Computed values

PBEsol gives FePd2Zn [P4/mmm] an a of 2.768 Å, a c lattice constant of 7.038 Å, a ρ_calc of 10.29 g/cm^3, an average distance from each atom to its closest neighbor of 2.631 Å and a smallest interatomic separation of 2.631 Å. r2SCAN predicts that LaPtAlSi2 [I4mm] has an a of 4.379 Å and a c lattice constant of 9.943 Å. r2SCAN predicts that fluorine-site chlorine (ClF) in a sheet of AcFBrI (site fraction 1/9) has an a of 4.482 Å, a thickness excluding van der Waals radii of 4.375 Å, a mean distance between the dopant and its 3 nearest neighbours of 2.870 Å and an areal strain based on area per atom of 2.982 %. PBEsol gives a (001) surface slab of GeTe2 (ca. 12 Å thick) an a of 6.297 Å, a length of lattice vector b of 6.297 Å, an average distance from each atom to its closest neighbor of 2.623 Å and a thickness excluding van der Waals radii of 9.632 Å. r2SCAN predicts that selenium-site phosphorus (PSe) (6-fold site) in Y4Se3O2 [C2/m] (site fraction 1/9) has an a of 12.69 Å, a length of lattice vector b of 3.900 Å, a c lattice constant of 8.836 Å, a mean distance between the dopant and its 6 nearest neighbours of 2.736 Å and a relative variation of the volume per atom of 0.446 %. r2SCAN predicts that alpha′-Ga2S3 [Cc] has an a of 11.26 Å, a length of lattice vector b of 6.456 Å and a c lattice constant of 7.060 Å. Experimentally, it has a = 11.117, b = 6.404, c = 7.03 Å (powder, X-ray diffraction, on the paper's own axes). r2SCAN gives Zn3Al2Si3N8 [Pm] an a of 5.444 Å, a length of lattice vector b of 3.062 Å, a c lattice constant of 10.20 Å and a conventional unit-cell parameter β of 90.56 deg. r2SCAN predicts that copper-site zinc (ZnCu) in SrLuCuSe3 [Cmcm] (site fraction 1/6) has an a of 4.044 Å, a length of lattice vector b of 13.56 Å, a c lattice constant of 10.45 Å, a mean distance between the dopant and its 4 nearest neighbours of 2.442 Å and a relative variation of the volume per atom of 0.521 %. r²SCAN+D3(BJ) gives In5Ga3Te4Se4 [Cm] an a of 12.92 Å, a length of lattice vector b of 4.127 Å, a c lattice constant of 17.67 Å, a ρ_calc of 5.682 g/cm^3, an average distance from each atom to its closest neighbor of 2.639 Å and a conventional unit-cell parameter β of 93.42 deg. r2SCAN predicts that Hf2Pd [Fd-3m] has an a of 12.41 Å. r2SCAN gives LaScHfPt2 [I-4m2] an a of 4.571 Å and a c lattice constant of 10.95 Å. r²SCAN+D3(BJ) predicts that ScTe3 [P21/m] has an a of 4.208 Å, a length of lattice vector b of 4.255 Å, a c lattice constant of 12.63 Å, a ρ_calc of 6.371 g/cm^3, an average distance from each atom to its closest neighbor of 2.995 Å and a mean Te–neighbor distance (5 nearest neighbors) of 3.056 Å. r2SCAN predicts that Sc2ZrIr9 [P4/mmm] has an a of 3.933 Å and a c lattice constant of 11.78 Å. HSE06 predicts that Rh2O3(II)-type Ga2O3 has an a of 7.349 Å, a length of lattice vector b of 4.991 Å, a c lattice constant of 5.105 Å, a ρ_calc of 6.649 g/cm^3, an average distance from each atom to its closest neighbor of 1.934 Å and a smallest interatomic separation of 1.929 Å. As measured, Ga2O3 (α, R-3c) has a density of 6.44 g/cm³ (X-ray density). r2SCAN predicts that Cs5CuO2Te [P4/mmm] has an a of 5.973 Å and a c lattice constant of 9.538 Å. r2SCAN gives ruthenium-site manganese (MnRu) in NaBa3Ru2O9 [P63/mmc] (site fraction 1/4) (remark: not the ground state) an a of 5.838 Å, a c lattice constant of 14.41 Å, a mean distance between the dopant and its 6 nearest neighbours of 1.903 Å and a relative variation of the volume per atom of -1.549 %. r2SCAN predicts that CuPS [Pnma] has an a of 11.08 Å, a length of lattice vector b of 3.549 Å, a c lattice constant of 5.281 Å, a ρ_calc of 4.050 g/cm^3, an average distance from each atom to its closest neighbor of 2.144 Å and a smallest interatomic separation of 2.116 Å. HSE06 gives BaVRuO6 [P312] (remark: not the ground state) an a of 5.091 Å, a c lattice constant of 5.721 Å, a ρ_calc of 4.984 g/cm^3, an average distance from each atom to its closest neighbor of 1.962 Å and a smallest interatomic separation of 1.864 Å. HSE06 predicts that SrVO3 [P21/m] has an a of 5.853 Å, a length of lattice vector b of 3.986 Å, a c lattice constant of 6.952 Å, a ρ_calc of 4.088 g/cm^3, an average distance from each atom to its closest neighbor of 1.911 Å and a conventional unit-cell parameter β of 110.8 deg. r2SCAN gives titanium-site vanadium (12-fold site) in TiW [R3] (site fraction 1/16) an a of 7.148 Å, a c lattice constant of 8.775 Å, a mean distance between the dopant and its 12 nearest neighbours of 2.793 Å and a relative variation of the volume per atom of -0.529 %. r2SCAN predicts that carbon-site nitrogen (NC) (next to 6 Zr) in HfZr3Al2C2 [P3m1] (site fraction 1/8) has an a of 3.298 Å, a c lattice constant of 14.49 Å, a mean distance between the dopant and its 6 nearest neighbours of 2.276 Å and a relative variation of the volume per atom of -0.712 %. r2SCAN predicts that Cd substituting for Hg in Rb2NaHgF6 [Fm-3m] (1 in 4) has an a of 8.760 Å, a mean distance between the dopant and its 6 nearest neighbours of 2.179 Å and a relative variation of the volume per atom of -0.560 %. r2SCAN gives Co2WSi2 [I4/mmm] an a of 3.513 Å and a c lattice constant of 9.820 Å. r2SCAN predicts that germanium-site boron (BGe) in Mg2GeO4 [Fd-3m] (site fraction 1/8) has an a of 8.198 Å, a mean distance between the dopant and its 4 nearest neighbours of 1.533 Å and a relative variation of the volume per atom of -1.803 %. r²SCAN+rVV10 predicts that Mo4S3SeTe4 [P3m1] has an a of 3.365 Å and a c lattice constant of 26.83 Å. PBEsol gives NaAgCdSe2 [P3m1] an a of 4.327 Å, a c lattice constant of 7.216 Å, a ρ_calc of 5.695 g/cm^3, an average distance from each atom to its closest neighbor of 2.722 Å and a smallest interatomic separation of 2.634 Å. r2SCAN predicts that WZnAl2 [I-4m2] has an a of 3.703 Å and a c lattice constant of 8.456 Å. r2SCAN gives Sr2CaPbSe4 [P2/m] an a of 7.549 Å, a length of lattice vector b of 4.364 Å and a c lattice constant of 7.585 Å. r2SCAN gives copper-site hafnium (HfCu) in SrCuO2 [Cmcm] (site fraction 1/8) an a of 3.632 Å, a length of lattice vector b of 16.20 Å, a c lattice constant of 3.992 Å, a mean distance between the dopant and its 4 nearest neighbours of 2.006 Å and a relative variation of the volume per atom of 2.684 %. r2SCAN gives In substituting for Ga (site 3 of 3) in Ga3AlAs2Sb2 [Pm] (1 in 12) an a of 7.264 Å, a length of lattice vector b of 4.196 Å, a c lattice constant of 7.281 Å, a mean distance between the dopant and its 4 nearest neighbours of 2.703 Å and a relative variation of the volume per atom of 1.412 %. r2SCAN predicts that HfNiGa [P-62m] has an a of 6.816 Å, a c lattice constant of 3.374 Å, a ρ_calc of 11.26 g/cm^3, an average distance from each atom to its closest neighbor of 2.549 Å and a mean Hf–neighbor distance (11 nearest neighbors) of 2.810 Å. r2SCAN predicts that Cl substituting for O in LaAuOS [Cmme] (1 in 8) has an a of 5.894 Å, a length of lattice vector b of 5.953 Å, a c lattice constant of 9.105 Å, a mean distance between the dopant and its 4 nearest neighbours of 2.699 Å and a relative variation of the volume per atom of 2.195 %.